Computed values

DFT-LDA predicts that MgAl2O4 (space group Cmcm) (+1% uniaxial strain along [001], other dimensions held) has a computed direct gap E_g,dir of 5.067 eV.
DFT (r2SCAN) gives monoclinic AlNbO4 a total (electronic + ionic) dielectric constant of 12.4. As measured, AlNbO4 (C2/m) has a static permittivity of 12 (ceramic, microwave frequency).
PET-OMAD-S (machine-learned potential) gives TaW3 (space group Immm) (-1% biaxial strain in the (001) plane) an average volume per atom of 16.0 Å^3/atom.
DFT (PBEsol) predicts that ReB2-type RuB2 (space group P6_3/mmc) (+1% uniaxial strain parallel to [0001]) has an average volume per atom of 8.8 Å^3/atom. In experiments on unstrained RuB2 (Pmmn), the volume is 8.97 Å³/atom (diffraction).
DFT-LDA gives AuSn2 (space group Fm-3m) (remark: doubtful) an average band velocity magnitude at E_F of 9.598 10⁵ m/s.
DFT (PBEsol) gives Si5C3 (space group I-42m) (+3% uniaxial strain along [001], other dimensions held) a strain energy of 9.383 meV/atom and a σ_uniaxial (tensile > 0) of 8.254 GPa.
PBEsol0 predicts that AlPSiS (space group P3m1) has a computed direct gap E_g,dir of 3.399 eV.
DFT (r2SCAN) gives CdAlGaSe3Te (space group P1) (+3% equibiaxial strain in (100), other strain components zero) a mean distance to the closest neighbouring atom of 2.498 Å, a distance from gallium to the closest atom in its first coordination shell of 2.446 Å and a largest Ga–ligand distance in the first coordination shell of 2.630 Å.
DFT (r2SCAN) gives SbTeSe4 (space group P2/m) an average distance d_avg from Te to the 6 nearest atoms of 2.959 Å and an average distance d_avg from Se to the 6 nearest atoms of 3.083 Å.
PBEsol+SOC gives MnIrRhSn (space group Pmmm) (same cell size and shape as MnCoIrSn) a density of states within about 0.2 eV of the Fermi energy of 0.622 states/eV per atom, a largest local magnetic moment (spin contribution) of 3.459 Bohr magnetons and a max. abs. orbital moment on a single atom of 0.059 Bohr magnetons.
DFT (PBEsol) predicts that Sc7InN8 (space group P4/mmm) has a G_H of 151.6 GPa, a Young's modulus (Voigt–Reuss–Hill average) of 365.7 GPa, a C11 of 423.1 GPa, a C12 of 92.25 GPa, a C13 of 113.0 GPa and a C33 of 385.3 GPa.
PET-OMat-S (machine-learned potential) gives half-Heusler TiRhSb (remark: without LO-TO splitting) a highest optical phonon frequency at Γ of 220 cm⁻¹.